Computed values

copper tin oxide (CuSnO₂), 2D form, uniaxial strain εyy = -0.8%, y in-plane and ⊥ shortest lattice vector by PBEsol → mean distance to the nearest neighbour 1.997 Å, height between the outermost atoms 1.533 Å, shortest distance from Cu to its first shell of neighbours 1.914 Å, longest distance from Cu to its first shell of neighbours 1.932 Å, transverse strain in the plane 0.386 %
trigonal Hg2 S1 Se1 (space group P3m1, #156), (0001) in-plane biaxial strain of -3% by r2SCANh (remark: doubtful: the k-mesh, or the interpolation on it, may be too coarse) → calculated band gap 0.25 eV
monoclinic C1 Mo5 N7 Ti3 (space group Cm, #8), (010) in-plane biaxial strain of +2.4% by PBE → density of states within about 0.4 eV of the Fermi level 0.396 states/eV per atom, energy relative to the unstrained cell 22.91 meV/atom, mean in-plane stress, positive in tension 15.16 GPa
trigonal H2 Hf1 O6 Sb2 (space group P3̄m1, #164) by HSE06 → calculated smallest direct gap 4.791 eV
monoclinic iridium platinum nickel silicide (Ir₂PtNiSi₄) (space group Pm, #6) by SCAN → density of states within about 0.2 eV of the Fermi level 0.176 states/eV per atom
NaNbO3 (space group R3c), -1.5% uniaxial strain along [0001] by SevenNet-0 (machine-learned potential) → volume 12.5 Å³/atom; vs lab value: unstrained NaNbO3 (R3c): volume = 11.93 Å³/atom (84 K, diffraction)
Cu (space group Cmcm) by PBE (remark: doubtful: it includes the strain energy of another functional's geometry) → energy relative to the I4/mmm structure 104.8 meV/atom
trigonal sodium copper chloride (NaCuCl₂) (space group P3m1, #156) by LDA → energy of formation -1.22 eV/atom